First-principles data

DFT-PBE predicts that ReRh (No. 123) has a density of states within about 0.2 eV of the Fermi level of 0.948 states/eV per atom and a mean Fermi velocity of 5.045 10⁵ m/s.
In the lab, unstrained TiO2 (rutile, P42/mnm) shows a smallest direct gap of 3.2 eV. GW (G0W0 from PBE) predicts that rutile titanium dioxide (No. 136) (-2% (001) biaxial strain) has a calculated smallest direct gap of 3.224 eV.
PET-OMAD-S (machine-learned potential) predicts that Sn$_{4}$SiGe$_{3}$ (No. 8) (+3% equibiaxial strain in (001), other strain components zero) has an energy relative to the unstrained cell of 17.08 meV/atom and a mean in-plane stress, positive in tension of 3.041 GPa.
Experiment gives unstrained Ti3Ga (P63/mmc) a volume of 16.54 Å³/atom (diffraction). PET-MAD-S 1.6+D3(BJ) (machine-learned potential) predicts that D019 Ti$_{3}$Ga (+0.75% [11$\bar{2}$0] uniaxial strain) has a volume of 16 Å³/atom.